ordered CaHf0.5Zr0.5GeO5 (P-1) was studied in SevenNet-0 (machine-learned potential), where its shear modulus (Hill average) equals 48.11 GPa, its Young's modulus (Hill average) equals 123.4 GPa, its Poisson's ratio (Hill average) equals 0.282, its longitudinal speed of sound in a polycrystal equals 5.641 km/s, its transverse speed of sound in a polycrystal equals 3.106 km/s and its elastic Debye temperature equals 431.4 K. Within DFT-HSE06, RbK2InCl4 (P2/m) (+1.5% biaxial strain parallel to (001)) is found to have a calculated smallest direct gap of 4.421 eV. ZnCd2Al3Bi3Se3 (Cm) (with the lattice vectors of ZnCd2Al3Bi3Te3) was studied in DFT-r2SCAN, where its lowest optical phonon at the zone centre (negative if imaginary) equals 42.10 cm⁻¹. nickel germanide (Pmmn) (with the lattice vectors of NiSi) was studied in DFT (LDA), where its density of states within about 0.2 eV of the Fermi level equals 0.262 states/eV per atom and its mean Fermi velocity equals 6.579 10⁵ m/s. AuAsTe4 (C2/m) was studied in DFT-PBEsol, where its lattice constant a equals 12.60 Å, its lattice constant b equals 4.205 Å, its lattice constant c equals 7.101 Å, its density equals 8.305 g/cm³, its mean distance to the nearest neighbour equals 2.832 Å and its β of the conventional cell equals 123.7 °. Within DFT-HSE06, Ir4NbV3 (I4/mmm) is found to have a calculated band gap of 0.00 eV. RhNi2Sn (P4/mmm) was studied in DFT-PBEsol (remark: without LO-TO splitting), where its highest zone-center phonon frequency equals 255 cm⁻¹. Within DFT-PBEsol, ordered Cd2Se0.5S0.5Po (I-4) is found to have a volume of 31.4 Å³ per atom. Within DFT (LDA), bcc tantalum (-1.5% biaxial strain parallel to (111)) is found to have a volume of 16.9 Å³ per atom. Experiment gives unstrained Ta (Im-3m) a volume of 18.01 Å³/atom (diffraction). Within PBEsol+SOC, rock-salt hafnium nitride is found to have a density of states within about 0.4 eV of the Fermi level of 0.291 states/eV per atom. Within DFT-r2SCAN, La2CoNiO6 (R-3) (sheared by +1.2% between the [11-20] and [1-100] axes) (remark: without LO-TO splitting) is found to have a highest zone-center phonon frequency of 579 cm⁻¹. BiSO3F (P21/m) was studied in DFT-HSE06, where its bulk modulus equals 40 GPa.